ZnBaOS(1 0 0) surface [Pca21], 12.5 Å thick by DFT (PBEsol) → surface energy γ 0.41 J/m2
Pd6SiSb2(10-10) surface [P-62m], 12.1 Å thick by r²SCAN+SOC → mean density of states in a window of roughly ±0.2 eV centred on EF 0.218 states/eV per atom
M-TaYO4, Ir substitutional on Y, 1 in every 4 substituted by hybrid DFT (HSE06) → computed max. energy gap near EF 3.360 eV, computed gap between the highest occupied and lowest unoccupied levels 3.360 eV; vs experimental value: undoped TaYO4 (C2/c): band gap 5.0 eV (transmittance)
normal spinel Al2MgO4, Cu substitutional on Al, 1 in every 16 substituted by mBJ → total spin magnetic moment of the cell 2 Bohr magnetons, largest on-site spin moment 1.069 Bohr magnetons
Pd8Au intermetallic [I4/mmm], neutral Pd vacancy defect (next to 2 Au and 10 Pd), supercell size: 27 atoms, chemical potential limit: Au-rich by r²SCAN+SOC (remark: doubtful: it includes the strain energy of another functional's geometry) → formation energy 1.22 eV
calcium arsenide CaAs2 [P21/m], S substitutional on As (site 2 of 2), 1 in every 16 substituted by rVV10 → computed gap between the highest occupied and lowest unoccupied levels 0.000 eV
In2Al intermetallic [C2/c], (0 0 1) surface plane, 6.7 Å thick by HISS → computed VBM–CBM gap 0.00 eV
Ca2Zn3Al [P63/mmc] by PET-OMat-S (machine-learned potential) → elastic tensor component C44 30.13 GPa, Poisson's ratio (Voigt–Reuss–Hill average) 0.255, speed of sound (longitudinal, polycrystalline) 4.511 km s⁻¹, transverse wave speed cT in a polycrystalline solid 2.588 km s⁻¹, Debye temperature from elastic constants 313.1 K